Calculated properties

[PET-MAD-S 1.6 (machine-learned potential)] In5PAs2Sb2 (space group Imm2) (remark: without LO-TO splitting): top optical phonon = 304 cm-1
[r²SCAN] In2YNaBr6 (space group R3) (remark: without LO-TO splitting): top optical phonon = 188 cm-1
[r²SCAN+D3(BJ)-ATM] zinc-blende BP (space group F-43m), +2% uniaxial strain along [110], other dimensions held (remark: without LO-TO splitting): top optical phonon = 821 cm-1; vs lab value: unstrained BP (zinc blende, F-43m): highest zone-centre phonon = 794 cm⁻¹ (300 K, Raman scattering)
[rVV10] SnCaCl4 (space group C2/m), with the lattice vectors of CaSnBr4 (remark: without LO-TO splitting): top optical phonon = 220 cm-1
[PET-OMat-S (machine-learned potential)] CoTi2 (space group I4/mcm) (remark: without LO-TO splitting): top optical phonon = 278 cm-1
[GGA-PBEsol] V3ScB8 (space group P6/mmm) (remark: without LO-TO splitting): top optical phonon = 918 cm-1
[SG4] Mg2ScPd3 (space group P4/mmm) (remark: without LO-TO splitting): top optical phonon = 307 cm-1
[PET-OMAD-S+D3(BJ) (machine-learned potential)] TiZrHfS6 (space group Cm) (remark: without LO-TO splitting): top optical phonon = 354 cm-1
[GGA-PBEsol] SnInNb (space group Cmcm) (remark: without LO-TO splitting): top optical phonon = 220 cm-1
[SevenNet-0 (machine-learned potential)] La2CN2O2 (space group P-3m1) (remark: without LO-TO splitting): top optical phonon = 2108 cm-1
[GGA-PBEsol] SnAgHf (space group P63mc) (remark: without LO-TO splitting): top optical phonon = 192 cm-1
[HISS] SnIn2CaO6 (space group R3), at p = 6 GPa (remark: without LO-TO splitting): top optical phonon = 690 cm-1